Simulation summary

[HSE06@PBE] cubic aluminum nitride in F4̄3m: theoretical bandgap energy = 4.6 eV; vs measured: band gap 5.34 eV (zincblende)
[DFT-PBEsol] B2 ruthenium aluminide: mean atomic volume = 13 Å^3/atom; vs measured: volume 13.39 Å³/atom (diffraction)
[rev-vdW-DF2] anti-CdI2-type tantalum hemicarbide: theoretical bandgap energy = 0.0 eV; vs measured: band gap 0 eV (a metal, no gap)
[PET-OMat-S (machine-learned potential)] orthorhombic RuMn₂Ge in Ama2: shear modulus (VRH average) = 95.25 GPa, isotropic Young's modulus in the Voigt–Reuss–Hill (VRH) scheme = 243.2 GPa
[DFT-HSE06] cubic calcium hexaboride in Pm3̄m, (110) surface, film 14.6 angstroms in thickness: theoretical bandgap energy = 0.0 eV; vs measured: bulk CaB6 (Pm-3m): band gap 1.0 eV (at X point, approximate, ARPES)
[HSE06@PBE] monoclinic Al₃PAsSb in Cm, (010) surface, film 6.1 angstroms in thickness: theoretical bandgap energy = 0.8 eV
[DFT-PBEsol] SnPb2Se2Te in Immm: mean atomic volume = 29 Å^3/atom
[DFT-PBE] wurtzite ZnO in P63mc: a = 3.280 angstrom, c lattice constant = 5.293 angstrom, crystallographic density D_x = 5.481 g/cc, average nearest-neighbor distance = 1.999 angstrom, smallest interatomic separation = 1.999 angstrom; vs measured: a = 3.249, c = 5.207 Å (wurtzite, 300 K), density 5.6 g/cm³ (zincite)
[HSE06@PBE] orthorhombic ordered Hf₀.₅Zr₀.₅O₂ in Pmmn, (010) surface, film 3.6 angstroms in thickness: E_vac − E_CBM = 1.8 eV
[DFT-PBE] monoclinic AgAuNb₂Sc₂ in Cm (remark: without LO-TO splitting): ω_max(Γ) = 267 cm⁻¹
[DFT-PBEsol] Pb4SnSe5 in I4/mmm, (110) surface, 9.1 Å film: average nearest-neighbor distance = 2.939 angstrom, vertical distance between the film's topmost and bottommost nuclei = 5.973 angstrom, smallest interatomic separation = 2.854 angstrom
[PBE+D3] MgSnN2 in R3m, C substituting for N (next to 3 Mg and 1 Sn), 1 in 14: net magnetic moment of the simulation cell (spin only) = 1.074 Bohr magnetons, maximum local spin moment = 0.694 Bohr magnetons